1. Rb2AuBr7 (I4/mmm, no. 139): PET-MAD-S 1.6 (machine-learned potential) volume 36.6 Å^3/atom
2. wurtzite ZnO (P63mc, no. 186), biaxially strained by +2.4% in the (10-10) plane: DFT (r2SCAN) volume 12.1 Å^3/atom; vs measured: unstrained ZnO (P63mc): volume 11.90 Å³/atom (293 K, diffraction)
3. Mg2AgAlTe4 (I-42m, no. 121): hybrid DFT (HSE06) calculated min. direct gap 2.631 eV, hole effective mass (harmonic mean over directions) 0.481 m0
4. NbNi5 (F-43m, no. 216), pressure: 6 GPa: DFT-LDA DOS near EF (about ±0.2 eV) 0.727 states/eV per atom
5. BaSrAu3Pb4As (Pmm2, no. 25): SevenNet-0 (machine-learned potential) wavenumber of the lowest-lying optical phonon at the Brillouin zone centre (negative if imaginary) -27.99 cm⁻¹
6. ScWN3 (R3c, no. 161): PET-OMat-S (machine-learned potential) (remark: doubtful: the cell is unstable against strain in DFT) C44 34.38 GPa, Poisson's ratio (Voigt–Reuss–Hill average) 0.373, polycrystalline longitudinal elastic wave velocity vl 5.851 km s⁻¹, shear sound speed (polycrystalline) 2.632 km s⁻¹, Debye temperature derived from elastic moduli 389.3 K
7. W (Im-3m, no. 229), -1.5% strain applied along the [111] axis: WC volume 15.7 Å^3/atom; vs measured: unstrained W (Im-3m): volume 15.85 Å³/atom (diffraction)
8. Co5Al (P-62m, no. 189), biaxially strained by +1% in the (0001) plane: EAM (force field) total energy per atom referenced to zero strain 2.419 meV/atom, avg. in-plane stress (+ = tension) 3.473 GPa